YInSi2O7 (C2) | r2SCAN | volume 12 Å³/atom
CdAg2GeTe2Se2 (C2) | PBEsol | volume 28 Å³/atom
Y3N2 (C2/m) | PBEsol | volume 18 Å³/atom
SrGeNb2O8 (C2/m) | PET-OMAD-S (machine-learned potential) | volume 15 Å³/atom
HgMnCl2 (C2/m) | SOGGA | volume 25 Å³/atom
Cd4SeTe3 (Cmmm) | PBEsol | volume 26 Å³/atom
SiGe (Fmmm), at p = 3 GPa | r2SCAN | volume 22 Å³/atom
SrLiSb (P63/mmc) | HSE06 | volume 28 Å³/atom; vs measured: SrLiSb (Pnma): volume 27.29 Å³/atom (diffraction)